Calculated properties

A sheet of NiPS3 was studied in WC (remark: not the ground state), where its E_vac − EF equals 5.17 eV. Within MACE-MPA-0 (machine-learned potential), tetragonal KLaZr2O6 (#123) is found to have a min. optical phonon freq. at Γ (imag. as negative) of -95.94 1/cm. Within LAK, Ni2AsSb (Cm) is found to have a theoretical energy gap of 0.00 eV. trigonal ScGe2SbTe5 (#156) (-1% (0001) biaxial strain) was studied in PBE, where its direction-averaged hole mass mh (harmonic mean) equals 0.126 m_e. Within PBE+U, orthorhombic CaLaVO4 (#39) is found to have a net spin moment of 0.29 Bohr magnetons per atom. Within PBEsol, a two-dimensional structure of ordered W0.5Mo0.5S2 (uniaxial strain of +1% in the sheet plane, transverse to the shortest primitive vector) is found to have an E_vac − E_CBM of 4.06 eV. PdNiAgIn2 (P3m1) (+1.5% biaxial strain in the (0001) plane) was studied in MACE-MPA-0 (machine-learned potential), where its ΔE vs. the undeformed cell equals 4.445 meV/atom and its mean in-plane stress σ∥ (positive = tensile) equals 2.473 GPa. calcium magnesium metasilicate diopside was studied in PBE0@PBE, where its theoretical direct band gap equals 7.537 eV. Within LDA, cubic TiGe (#216) (remark: without LO-TO splitting) is found to have an ω_max(Γ) of 260 1/cm. Within GW (G0W0@PBE), hexagonal LiCaP (#189) is found to have a theoretical energy gap of 2.52 eV. tetragonal MgGeO2 (#99) (at 1 GPa) was studied in r2SCAN+rVV10, where its electron effective mass equals 0.46 m_e. monoclinic WTi3O8 (#12) ((001) biaxial strain, ε∥ = +2%, ε⊥ = 0) was studied in PBEsol (remark: doubtful), where its ΔE vs. the undeformed cell equals 12.68 meV/atom and its mean in-plane stress σ∥ (positive = tensile) equals 9.882 GPa. orthorhombic InSbTe3 (#71) (at 2 GPa) was studied in MACE-MPA-0 (machine-learned potential), where its atomic volume equals 30.8 Å^3/atom. monoclinic CSi3O8 (#12) was studied in r2SCAN, where its direction-averaged hole mass mh (harmonic mean) equals 1.475 m_e. Within PBEsol, PtPdZn2 (Pmmm) (-2% biaxial strain in the (001) plane) is found to have an atomic volume of 13.6 Å^3/atom. Cu2Se (Pn-3m) was studied in PBEsol, where its elastic stiffness c11 equals 61.42 GPa, its elastic stiffness c12 equals 60.48 GPa and its elastic stiffness c44 equals -1.20 GPa. theta-alumina (+2% (001) biaxial strain) was studied in PBE, where its longest O–X distance (X = first-shell neighbor) equals 2.051 Å and its strain perpendicular to the (001) plane equals -0.899 %. Within PBEsol, MgCdS2 (I-42d) is found to have a min. optical phonon freq. at Γ (imag. as negative) of 63.18 1/cm. tetragonal HfCoNiSi2 (#119) (+2.25% shear deformation between [100] and [001]) was studied in PET-OMat-S (machine-learned potential), where its ΔE vs. the undeformed cell equals 2.107 meV/atom and its shear stress τ equals 2.204 GPa. Within PBEsol, monoclinic Ga3P2N (#9) is found to have an atomic volume of 16.7 Å^3/atom. Within r2SCAN, AgMnNiF6 (P42nm) is found to have a net spin moment of 0.67 Bohr magnetons per atom. strontium carbide-I (+3% [001] uniaxial strain, lateral dimensions fixed) was studied in PBE, where its ΔE vs. the undeformed cell equals 6.998 meV/atom and its stress along the uniaxial loading direction (positive for tension) equals 4.270 GPa. Within PET-MAD-S 1.6 (machine-learned potential), tetragonal ordered Sn0.5Ge0.5 (#119) (+0.8% (001) biaxial strain) is found to have a ΔE vs. the undeformed cell of 0.836 meV/atom and a mean in-plane stress σ∥ (positive = tensile) of 0.574 GPa. trigonal GST124 (+5.4% shear deformation between [11-20] and [1-100]) was studied in PBE, where its mean nearest-neighbour distance equals 2.965 Å, its minimum first-shell coordination distance d_min of Ge equals 2.947 Å and its longest Ge–X distance (X = first-shell neighbor) equals 3.009 Å. cubic boron nitride (#216) was studied in rev-vdW-DF2, where its theoretical direct band gap equals 8.814 eV. Measurements on BN (hexagonal (h-BN), P63/mmc) find a smallest direct gap of 6.45 eV (film, doped, 300 K, photocurrent excitation spectroscopy). trigonal disilicon carbide (#156) (at 2 GPa) was studied in PBEsol, where its atomic volume equals 12.4 Å^3/atom. Within PBE, tetragonal MgCu2TiTe4 (#82) is found to have a calculated density of 5.020 g/cm3, a mean nearest-neighbour distance of 2.640 Å, a lattice parameter along the a axis of 6.191 Å, a cell length c of 12.25 Å and a mean distance between the titanium site and the 4 closest atoms of 2.652 Å. monoclinic PbSi3O8 (#5) was studied in HSE06@PBE, where its theoretical direct band gap equals 3.711 eV. trigonal ordered Ge0.5Si0.5O2 (#150) ((0001) biaxial strain, ε∥ = -2.4%, ε⊥ = 0) was studied in HSE06@PBE, where its theoretical energy gap equals 5.99 eV. tetragonal TiCo2Al2 (#107) (-2% [100] uniaxial strain) was studied in PBE, where its density of electronic states g(E) within roughly 0.2 eV on either side of the Fermi level equals 0.694 states/eV per atom. MgZn4O5 (R3m) (-1% biaxial strain in the (10-10) plane) was studied in PBEsol, where its atomic volume equals 11.7 Å^3/atom. Within PBEsol, a sheet of BiSb3Se3Te3 (remark: doubtful) is found to have an E_vac − E_CBM of 4.74 eV.